Computed values

Heusler NbCo2Al in Fm-3m; r2SCAN+SOC; density of electronic states g(E) within roughly 0.4 eV on either side of the Fermi level 0.250 states/eV per atom; maximum site-projected spin moment 1.178 μ_B; largest orbital moment magnitude on any atom 0.031 μ_B; vs measured: ordered moment 0.67 μB (for Co)